rubidium platinocyanide (Imma) by r2SCAN meta-GGA → bulk modulus 19 GPa
NaBa4Ga2B8O18Br3 (P42nm) by an estimate of Ce³⁺'s light (r2SCAN+U ΔSCF and a learned potential's force constants, scaled to measurement) → estimated energy of Ce³⁺'s 5d-4f emission 3.51 eV
KYGeS4 (001) (P2_1) by RPBE (remark: relaxed again to a volume 10% larger than its try's) → adsorption energy of C by RPBE 4.74 eV
Pr$_{2}$NiZn (P2$_{1}$/m) by r2SCAN meta-GGA (remark: 4f moments left out) → net moment 0.00 μB/atom
Ba2CaWO6 (I4/m) by HSE06 hybrid DFT → calculated band gap 4.34 eV; vs measured: optical gap 3.6 eV (at room temperature, from the onset of optical absorption)
Sc$_{11}$Ga$_{20}$RuO$_{48}$ (F222) by r2SCAN meta-GGA → bulk modulus 181 GPa
Rb$_{2}$PbO$_{2}$ (P$\bar{1}$), (011) surface plane by r2SCAN+rVV10 → surface energy 0.33 J/m2
L12 hafnium trialuminide by r2SCAN meta-GGA → bulk modulus 113 GPa
NiPdSi$_{2}$ (Pmc2$_{1}$) by r2SCAN meta-GGA → energy of formation -0.48 eV/atom
Hg$_{3}$Cd$_{8}$CrTe$_{12}$ (P1) by r2SCAN+rVV10 → calculated band gap 0.00 eV
MnAl$_{12}$ (Im$\bar{3}$), (211) surface plane by r2SCAN meta-GGA → work function 4.23 eV
Fe$_{3}$Rh$_{3}$Si$_{2}$ (Pmmm) by r2SCAN meta-GGA → calculated band gap 0.00 eV
CsLa3O5 (Pnma) by HSE06 hybrid DFT → energy of formation -3.08 eV/atom
calcio-olivine (calcium orthosilicate) by an estimate of Eu²⁺'s light (r2SCAN+U ΔSCF and a learned potential's force constants, scaled to measurement) → estimated energy of Eu²⁺'s 5d-4f emission 1.35 eV
Cu3PS4 (Pmn21) by HSE06 hybrid DFT → calculated band gap 2.25 eV
strontium metatantalate (Pnma) by HSE06 with spin-orbit coupling where it matters, over all directions → mean electron mass 1.13 m_e
Sr$_{2}$(O$_{2}$)F$_{2}$ (C2/m), (201) surface plane by r2SCAN+rVV10 → surface energy 0.71 J/m2
Ca$_{48}$AlGe$_{7}$O$_{64}$ (Fm$\bar{3}$m) by r2SCAN meta-GGA → volume 13.8 Å³/atom
Gd$_{3}$Sn (Pm$\bar{3}$m) by r2SCAN meta-GGA → net moment 5.97 μB/atom
Ca4Cd3Pb (Im-3m) by r2SCAN+rVV10 → net moment 0.00 μB/atom
Si$_{2}$Se (Pmmn) by optB86b-vdW → density 3.40 g/cm³, energy above competing phases 135 meV/atom
ferroelectric lithium metatantalate (R3c), (11$\bar{2}$6) surface plane by r2SCAN+rVV10 → surface energy 1.73 J/m2
monosodium cyanamide (Pbcm) by PBE0 → calculated band gap 6.20 eV
Mg24Ni7CoO32 (Pm-3m) by r2SCAN+U → volume 9.2 Å³/atom
AsSe$_{2}$ (C2/m) by rev-vdW-DF2 → energy of formation -0.07 eV/atom
KAu$_{3}$In$_{4}$ (P4/mmm) by r2SCAN meta-GGA → volume 25.1 Å³/atom
silver tetrathioarsenate (Pmn2$_{1}$) by r2SCAN+rVV10 → density-of-states mass of the electrons 0.22 mₑ, density-of-states mass of the holes 3.31 mₑ, electrons' least distance to the next band, among the states near their edge 0.55 eV, electron mass in the lightest direction 0.21 mₑ, electron mass in the heaviest direction 0.28 mₑ, distance from the electrons' edge to the other spin's 0.00 eV
LiSnTe$_{2}$ (R$\bar{3}$m) by r2SCAN meta-GGA → energy of formation -0.56 eV/atom
AgMg2InSe4 (Cm) by r2SCAN+rVV10 → volume 26.7 Å³/atom
Ba4CeMn3O12 (R-3m) by r2SCAN+U → energy of formation -2.81 eV/atom
Y$_{2}$Rh$_{3}$Sn$_{5}$ (Cmc2$_{1}$) by r2SCAN+rVV10 → elongation of the equilibrium shape 1.09, flatness of the equilibrium shape 1.016, share of the equilibrium shape on its main form of face 17 %, mean surface energy of the equilibrium shape 1.34 J/m², formation energy of a 5 nm particle -0.569 eV per atom, sphericity of the equilibrium shape 0.96
Mg$_{2}$CdSe$_{3}$ (Cc), interstitial Al by a hydrogen-like model (on r2SCAN+rVV10's band mass) (remark: a hydrogen-like estimate) → defect's donor level, below the conduction-band bottom 0.05 eV